Computed values

## Mo7Co6 in R-3m, #166, +3% [1-100] uniaxial strain
CHGNet 0.3.0 (machine-learned potential) results
volume: 13 Å3/atom

## MnZn2InN in P4/mmm, #123
MACE-MPA-0 (machine-learned potential) results
volume: 15 Å3/atom

## TaF4 in I4/mmm, #139
LDA results
volume: 12 Å3/atom

## ScAgV2O7 in C2, #5
GGA-PBEsol results
volume: 14 Å3/atom

## Sn2Cd2SeTe3 in C2/m, #12
GGA-PBEsol results
volume: 28 Å3/atom

## PtPd2Ge4 in R-3m, #166
HSE results
volume: 17 Å3/atom

## PdPtNi4B2 in Amm2, #38
r²SCAN results
volume: 10 Å3/atom

## Ti2SiAsTe2 in P-4m2
BEEF-vdW results
volume: 22 Å3/atom

## In3AsSb2 in P-3m1, #164, -1.6% [0001] uniaxial strain
GGA-PBEsol results
volume: 26 Å3/atom

## PbZn7O8 in P3m1
GGA-PBEsol results
volume: 13 Å3/atom

## CeMnNiGe2 in I-4m2, #119
r²SCAN results
remark: doubtful
volume: 18 Å3/atom

## Cs2UO4 in I4/mmm, #139
r²SCAN+D3(BJ) results
volume: 20 Å3/atom

## HfTaZr in P4/nmm, #129
GGA-PBEsol results
volume: 20 Å3/atom

## RbCuWO4 in I-4, #82
CHGNet 0.3.0 (machine-learned potential) results
volume: 21 Å3/atom

## HfTiP in P-62m
PET-OMAD-S (machine-learned potential) results
volume: 16 Å3/atom

## Hf4Ni7Ge6 in Im-3m, #229, external pressure of 2.5 GPa
PET-OMat-S (machine-learned potential) results
volume: 14 Å3/atom

## In7NP6 in R3m, #160
GGA-PBEsol results
volume: 24 Å3/atom

## stannite Cu2CdSnS4, +0.5% [100] uniaxial strain
vdW-DF-cx results
volume: 21 Å3/atom

## MgMnPd2 in R-3m, #166
CHGNet 0.3.0 (machine-learned potential) results
volume: 16 Å3/atom

## Ag4Cu3Al in I4/mmm, #139
GGA-PBEsol results
volume: 14 Å3/atom

## MnTiCl6 in R-3, #148
MACE-MPA-0 (machine-learned potential) results
volume: 24 Å3/atom

## Ba2TaO4 in I4/mmm, #139, -1.6% [001] uniaxial strain
HSE12s results
volume: 16 Å3/atom

## AgTeS2 in Pmn21, at 2 GPa
HSE results
volume: 23 Å3/atom

## C4H5BrClN3 in P-1, +3% biaxial strain in the (001) plane
rVV10 results
volume: 12 Å3/atom
lab value: unstrained C4H5BrClN3 (P-1): volume 11.97 Å³/atom (158 K, diffraction)

## CrIr4Rh2Pd in P-4m2, #115
GGA-PBEsol results
volume: 14 Å3/atom

## Nb2V3Ru3 in Cmmm
PET-OMat-S (machine-learned potential) results
volume: 15 Å3/atom

## Nb2TiCrN4 in Imma, #74
SevenNet-l3i5 (machine-learned potential) results
volume: 10 Å3/atom

## Al3Co2Cu2 in I4/mmm, at 3 GPa
r²SCAN results
volume: 12 Å3/atom

## CaScS2 in R-3m, #166
HSE12s results
volume: 20 Å3/atom

## Mg3LuTi2N3O3 in C2/m
HISS results
volume: 10 Å3/atom

## NbW3S7Se in P3m1, #156, external pressure of 2 GPa
GFN1-xTB (tight binding) results
volume: 17 Å3/atom

## Mg2AuAlTe4 in I-42m
r²SCAN results
volume: 32 Å3/atom